DFT results

MoSeTe (R3m), sheet, thickness of 3 layers; HSE06@PBE; theoretical lowest direct band-gap energy E_dir: 0.760 eV
ZnTe(110) slab (F-43m), film 6.4 angstroms in thickness; PW91; theoretical lowest direct band-gap energy E_dir: 1.874 eV; vs measured: bulk ZnTe (F-43m): band gap 2.39 eV (2 K)
CuPt-ordered In2PAs; DFT-PBE (remark: doubtful: the gap is so narrow that the bands may be crossed or inverted); theoretical lowest direct band-gap energy E_dir: 0.019 eV
Ta2O5(010) slab (Pmmn), film 19.5 angstroms in thickness; DFT-PBE; theoretical lowest direct band-gap energy E_dir: 2.038 eV; vs measured: bulk Ta2O5 (Amm2): band gap 4.0 eV (powder, diffuse reflectance)
orthorhombic MgGeN2 (Pna21), (100) surface, 11.0 Å film; PW91; theoretical lowest direct band-gap energy E_dir: 1.456 eV; vs measured: MgGeN2 (Pna21): band gap 4.28 eV (film, optical transmittance)
δ-GaSe, sheet, thickness of 2 layers; PBE+D3(BJ); theoretical lowest direct band-gap energy E_dir: 1.549 eV; vs measured: GaSe (P63mc): band gap 3.5 eV (film, 1 layer, 77 K, scanning tunnelling spectroscopy)
B1 SrTe(110) slab, film 18.7 angstroms in thickness; r2SCAN+D4; theoretical lowest direct band-gap energy E_dir: 1.806 eV; vs measured: bulk SrTe (Fm-3m): smallest direct gap 3.6 eV (optical spectroscopy)
arsenopyrite (FeAsS), (010) slab, film 11.2 angstroms in thickness; r2SCAN+rVV10 (remark: doubtful); theoretical lowest direct band-gap energy E_dir: 0.516 eV; vs measured: bulk FeAsS (P21/c): band gap 0.78 eV
Ge3Sn(11-20) slab (P3m1), 8.3 Å thick hydrogen-passivated film; PBEsol+D3(BJ); theoretical lowest direct band-gap energy E_dir: 1.221 eV
SiS2 (P21/c), sheet, 1-layer; HSE06@PBE; theoretical lowest direct band-gap energy E_dir: 4.583 eV
α-Rh2O3; DFT-r2SCAN; theoretical lowest direct band-gap energy E_dir: 1.226 eV; vs measured: Rh2O3 (III, Pbca): band gap 1.2 eV
rutile GeO2(101) slab (P42/mnm), film 7.2 angstroms in thickness; HSE06@PBE; theoretical lowest direct band-gap energy E_dir: 2.847 eV; vs measured: bulk GeO2 (rutile, P42/mnm): band gap 4.68 eV
cotunnite HfO2(001) slab, film 13.0 angstroms in thickness; DFT-r2SCAN; theoretical lowest direct band-gap energy E_dir: 4.435 eV; vs measured: bulk HfO2 (phase not stated): smallest direct gap 5.9 eV
BaH2 (Pnma); DFT-PBEsol; theoretical lowest direct band-gap energy E_dir: 3.147 eV
Al4P3As (R3m), (11-20) surface, 9.8 Å film; DFT-HSE06; theoretical lowest direct band-gap energy E_dir: 1.869 eV
CuPt-ordered AlGaAs2(11-20) slab (R3m), film 12.1 angstroms in thickness; HSE06@PBE; theoretical lowest direct band-gap energy E_dir: 1.923 eV